Calculations on ThCSb (P4/nmm) with r²SCAN+rVV10 yield a ΔHf of -0.20 eV atom⁻¹.
With r²SCAN+rVV10, we obtain for RbScTe3Zn (Cmcm, No. 63) a cell volume per atom of 31.8 Å3/atom.
With DFT (r2SCAN), we obtain for LaOs (P6_3/mmc, No. 194) a cell volume per atom of 26.1 Å3/atom.
Calculations on AcAu (Cmcm, No. 63) with PBEsol with the coupling to phonons yield a Sommerfeld coefficient of 3.75 mJ/(mol K²).
With DFT (r2SCAN), we obtain for BCCoSc (P4/nmm, No. 129) a volumetric mass density of 4.91 g/cc, a cohesive energy of 6.13 eV atom⁻¹ and a DOS at the Fermi level of 0.428 per eV per atom.
Calculations on HgPtSeS (P21) with r²SCAN+rVV10 yield a ΔHf of -0.34 eV atom⁻¹.
Calculations on InAlF4 (P4/mmm) with r²SCAN+rVV10 yield a ΔHf of -3.19 eV atom⁻¹.
Calculations on AlCa2Ir (R3m, No. 160) (wavelength: 633, thickness: 10) with DFT (r2SCAN) yield a lowest of the three principal plasma energies of 3.89 eV, a reflectivity R(λ = 633 nm) of 37 %, a −Re(ε)/Im(ε) at a wavelength of 633 nm of 0.00, a CIELAB L* of 72, a colour coordinate a* of -6 and a b* of -9.
With r²SCAN with independent particles and HSE06's gap, where absorption reaches 1 per μm, we obtain for F3InMg (Pm-3m, No. 221) (remark: by direct transitions alone, 0.37 eV above the indirect gap) an absorption onset (α = 1 μm⁻¹) of 4.07 eV.
With DFT-PBE, we obtain for CaP4Rh6 (P-6m2, No. 187) a calculated energy band gap of 0.00 eV.
With DFT (r2SCAN), we obtain for La2ThIr3C3 (Pmmm) a magnetic moment of 0.00 Bohr magnetons per atom.
With DFT (r2SCAN), we obtain for Ag3Sn (Pmm2) a magnetic moment of 0.00 Bohr magnetons per atom.
As measured, Be2SiO4 (R-3) has a band gap of 8.5 eV (single crystal, 300 K, estimate from VUV reflection and luminescence excitation spectra). With hybrid DFT (HSE06), we obtain for phenacite (beryllium orthosilicate) a calculated Eg^dir of 7.98 eV.
With DFT (r2SCAN), we obtain for K2TlSb2 (Pnma) a volumetric mass density of 4.46 g/cc, a formation energy ΔEcp relative to the most competing phases of 32 meV/atom and a cohesive energy of 2.21 eV atom⁻¹.
Calculations on Li3O5SbZn (Cm, No. 8) with DFT (r2SCAN) yield a volumetric mass density of 5.00 g/cc, a formation energy ΔEcp relative to the most competing phases of 21 meV/atom and a cohesive energy of 4.20 eV atom⁻¹.
With DFT (r2SCAN), we obtain for ClLi4N (R-3m, No. 166) a cell volume per atom of 12.5 Å3/atom.